KPuCO5 (P63/mmc): calculated and measured properties

Lattice constant c. Calculations give 10.14 Å with GGA-PBEsol. In the lab it is 9.83 Å (hexagonal, single crystal).

Volume. Calculations give 13.95 Å³/atom with r²SCAN, 13.96 Å³/atom with r²SCAN+U, 12.74 Å³/atom with LDA+U, 15.46 Å³/atom with MACE-MPA-0 (machine-learned potential) and 14 Å³/atom with GGA-PBEsol. In the lab it is 13.78 Å³/atom (diffraction).

Lattice constant a. Calculations give 5.05 Å with GGA-PBEsol. Measurements give 5.09 Å (hexagonal, single crystal).